TaNbW2Co8 (space group P3m1, trigonal), Ni(Co) (site 2 of 4), 1 of 24 replaced by DFT-r2SCAN -> a-axis length 4.677 Å, lattice constant c 7.626 Å, doped-site bond distance d_avg, averaged over the 6 nearest neighbours 2.345 Å, change in average atomic volume 0.086 %
MgSc3Pd2 (space group P4/mmm, tetragonal) by DFT-r2SCAN -> a-axis length 3.375 Å, lattice constant c 10.29 Å, mass density 5.272 g/cm3, average nearest-neighbor distance ⟨d_NN⟩ 2.889 Å, min. internuclear distance 2.835 Å
HfGe2Si3N8 (space group C2/m, monoclinic) by DFT-r2SCAN -> a-axis length 10.01 Å, cell length b 5.747 Å, lattice constant c 5.782 Å
Co6HfZr2Si6 (space group I4/mmm), Ni substituting for Co (site 2 of 2), 8.33% Ni by DFT-r2SCAN -> a-axis length 3.714 Å, lattice constant c 28.80 Å, doped-site bond distance d_avg, averaged over the 4 nearest neighbours 2.243 Å, change in average atomic volume 0.246 %
infinite-layer SrCuO2 (space group P4/mmm, tetragonal), As(O), 1 of 16 replaced by DFT-r2SCAN -> a-axis length 3.992 Å, lattice constant c 3.524 Å, change in average atomic volume 6.659 %
Sc2Ga2AlN5 (space group R3m, rhombohedral) by DFT-r2SCAN -> a-axis length 3.059 Å, lattice constant c 36.86 Å
Y2SnTe4 (space group P-1) by DFT-r2SCAN -> a-axis length 4.412 Å, cell length b 7.640 Å, lattice constant c 8.555 Å
MgZn3S4 (space group P-43m, cubic), As(S), 1 of 16 replaced by DFT-r2SCAN -> a-axis length 5.480 Å, doped-site bond distance d_avg, averaged over the 4 nearest neighbours 2.472 Å, change in average atomic volume 1.224 %
ZrNiCuAl (space group F-43m), Pb substituting for Al, 1 in 8 by DFT-r2SCAN -> a-axis length 6.175 Å, doped-site bond distance d_avg, averaged over the 8 nearest neighbours 2.790 Å, change in average atomic volume 1.776 %
Au3Ag2Zn2 (space group C2/m) by DFT-r2SCAN -> a-axis length 8.868 Å, cell length b 4.103 Å, lattice constant c 6.441 Å, mass density 13.49 g/cm3, average nearest-neighbor distance ⟨d_NN⟩ 2.762 Å, conventional unit cell angle β 100.1 °
CaRh2P2 (space group I4/mmm, tetragonal) by DFT-r2SCAN -> a-axis length 4.014 Å, lattice constant c 9.671 Å [lab value: a = 4.018, c = 9.655 Å (ThCr2Si2-type collapsed tetragonal, single crystal, X-ray diffraction)]
MgPtPdGe (space group F-43m, cubic) by DFT-r2SCAN -> a-axis length 6.249 Å
FrYO2 (space group P63/mmc), S substituting for O, 1 in 16 by DFT-r2SCAN -> a-axis length 3.588 Å, lattice constant c 14.64 Å, doped-site bond distance d_avg, averaged over the 3 nearest neighbours 2.791 Å, change in average atomic volume 5.994 %
Ge3Si3N8 (space group P-6, hexagonal), Sn(Si), 1 of 6 replaced by DFT-r2SCAN -> a-axis length 7.927 Å, lattice constant c 3.039 Å, doped-site bond distance d_avg, averaged over the 4 nearest neighbours 1.984 Å, change in average atomic volume 4.226 %
Ag2HgSiS4 (space group Pmn21), In substituting for Hg, 1 in 4 by DFT-r2SCAN -> a-axis length 7.823 Å, cell length b 6.983 Å, lattice constant c 6.624 Å, doped-site bond distance d_avg, averaged over the 4 nearest neighbours 2.647 Å, change in average atomic volume 1.058 %
Y4SnN2S (space group P-6m2) by DFT-r2SCAN -> a-axis length 3.582 Å, lattice constant c 13.93 Å
germanium diselenide (GeSe2) (space group I-42d, tetragonal), S(Se), 1 of 32 replaced by DFT-HSE06 -> a-axis length 6.004 Å, lattice constant c 9.505 Å, doped-site bond distance d_avg, averaged over the 2 nearest neighbours 2.241 Å, change in average atomic volume -0.409 %
ZrTaC2 (space group P3m1, trigonal), Pb(Ta) (site 2 of 3), 1 of 9 replaced by DFT-r2SCAN -> a-axis length 3.260 Å, lattice constant c 16.00 Å, doped-site bond distance d_avg, averaged over the 6 nearest neighbours 2.396 Å, change in average atomic volume 2.263 %
selenium monosulfide (SeS) (space group P212121, orthorhombic), Cl(S) (site 2 of 2), 1 of 16 replaced by rVV10 -> a-axis length 6.743 Å, cell length b 7.531 Å, lattice constant c 8.383 Å, doped-site bond distance d_avg, averaged over the 2 nearest neighbours 2.757 Å, change in average atomic volume 1.207 %
MnFeGa12 (space group Amm2, orthorhombic), Al(Ga) (next to 1 Fe and 10 Ga), 1 of 24 replaced by DFT-r2SCAN -> a-axis length 8.912 Å, cell length b 7.398 Å, lattice constant c 6.508 Å, doped-site bond distance d_avg, averaged over the 11 nearest neighbours 2.747 Å, change in average atomic volume 0.039 %
La8AsSe4S3 (space group R-3m, rhombohedral), Sr(La) (next to 3 S and 3 Se), 1 of 16 replaced by DFT-r2SCAN -> a-axis length 8.533 Å, lattice constant c 21.05 Å, doped-site bond distance d_avg, averaged over the 6 nearest neighbours 3.037 Å, change in average atomic volume 0.385 %
LiLa2FeO6 (space group R-3), Zn substituting for Fe, 1 in 4 by DFT-r2SCAN (remark: not the ground state) -> a-axis length 5.502 Å, lattice constant c 13.00 Å, doped-site bond distance d_avg, averaged over the 6 nearest neighbours 1.954 Å, change in average atomic volume 1.304 %
modified spinel zinc silicate, Ni(Si), 1 of 4 replaced by DFT-r2SCAN -> a-axis length 5.751 Å, cell length b 11.59 Å, lattice constant c 8.415 Å, doped-site bond distance d_avg, averaged over the 4 nearest neighbours 1.839 Å, change in average atomic volume 1.382 %
AuCoS2 (space group R-3m, rhombohedral), Ni(Co), 1 of 7 replaced by DFT-r2SCAN -> a-axis length 3.364 Å, lattice constant c 20.73 Å, doped-site bond distance d_avg, averaged over the 6 nearest neighbours 2.292 Å, change in average atomic volume 0.625 %